Computed values

Compound, Symmetry, System, Method, Remark, Theoretical electronic band gap [eV], measured
wurtzite boron monoarsenide, P6_3mc, under biaxial strain of +2% in the (0001) plane, GW (G0W0 from PBE), -, 1.64, "unstrained BAs (zincblende, F-43m): band gap = 1.83 eV (single crystal, UV-Vis transmission)"
GeSiCSn, Pmm2, -, PBE+D3, -, 0.00, -
ordered Hf0.75Zr0.25O2, Amm2, under biaxial strain of +1.5% in the (010) plane, HSE06@PBE, -, 6.37, -
ordered NiSi0.25Ge0.75, Cm, "[100] axis strained by -2.4%, remaining dimensions unchanged", DFT (r2SCAN), -, 0.00, -
In2PbO4, Ama2, +0.75% shear deformation between [001] and [010], WC, -, 2.43, -
Na3PS2Se2, Cc, ordered P1 structure, HSEsol, "doubtful: the cells may differ in a second way, such as a distortion that only some of them made, so their differences needn't come from the stated change", 2.36, -
ordered Co3Ga0.5Al0.5, P4/mmm, pressurized to 1.5 GPa, PW91, -, 0.00, -
ordered W0.5Mo0.5Se2, P-6m2, under biaxial strain of +1% in the (0001) plane, HSE06@PBE, -, 1.29, "W0.5Mo0.5Se2 (monolayer, P63/mmc): optical gap = 1.57 eV (monolayer, 300 K, photoluminescence)"
CdTi, P4/nmm, -, WC, -, 0.00, -
sodium monosilicide (NaSi), C2/c, under biaxial strain of +2.4% in the (001) plane, HSE06@PBE, -, 1.67, -
WSTe, P-3m1, "P-3m1-type order, 10% pairs of dissimilar atoms", PBE+D3(BJ), -, 0.25, -
RhTaS4, -, 2D slab, DFT-PBE, -, 0.50, -
CuThNaS3, Cmcm, -, hybrid DFT (HSE06), -, 2.83, -
TiHfPb2O6, P4/mmm, -, DFT-PBEsol, -, 1.61, -
CuPtCo, P3m1, under biaxial strain of +1.6% in the (0001) plane, LAK, -, 0.00, -
AlGa2InP4, Cm, "(010) in-plane biaxial strain of +2%, no out-of-plane cell relaxation", DFT-PBEsol, -, 0.96, -